Simulation summary

Experimentally, ScN (Fm-3m) has a volume of 11.46 Å³/atom (diffraction).
Q: What does PBEsol give for cubic scandium mononitride?
A: The mean atomic volume is 11.1 Å³/atom.

Q: What does GFN1-xTB (tight binding) give for ordered InP0.25As0.75 [Pmm2, no. 25]?
A: The mean atomic volume is 27.7 Å³/atom.